crystal & symmetry & theory & mean atomic volume [Å³/atom] & experiment \\
\hline
ZnCaGe & P6$_{3}$/mmc & DFT (r2SCAN) & 21.6 & - \\
Al$_{3}$PdY$_{3}$Si$_{2}$ & P$\bar{6}$2m & DFT (r2SCAN) & 19.4 & - \\
Sr4CaO5 & I4/m & r2SCAN0 & 16.3 & - \\
Sn$_{8}$CoLa$_{4}$ & Pmm2 & DFT (r2SCAN) & 28.4 & - \\
Mg$_{7}$SiN$_{6}$ & Ibam & DFT (r2SCAN) & 11.3 & - \\
SrSnGeO5 & P-1 & r2SCAN+rVV10 & 13.3 & - \\
TaTiSe & P4/nmm & optB86b-vdW & 18.3 & - \\
GdCsS$_{4}$ & P4/nbm & DFT (r2SCAN) & 26.1 & - \\
MgY$_{5}$Te$_{4}$ & I4/m & r2SCAN+rVV10 & 29.2 & - \\
In$_{2}$SbP & I$\bar{4}$2d & r2SCAN+rVV10 & 29.7 & - \\
NbNiAs2 & Pnma & DFT (r2SCAN) & 15.4 & volume = 15.42 Å³/atom (diffraction) \\
CaSrSi & P$\bar{6}$2m & DFT (r2SCAN) & 30.3 & CaSrSi (Pnma): volume = 30.63 Å³/atom (diffraction) \\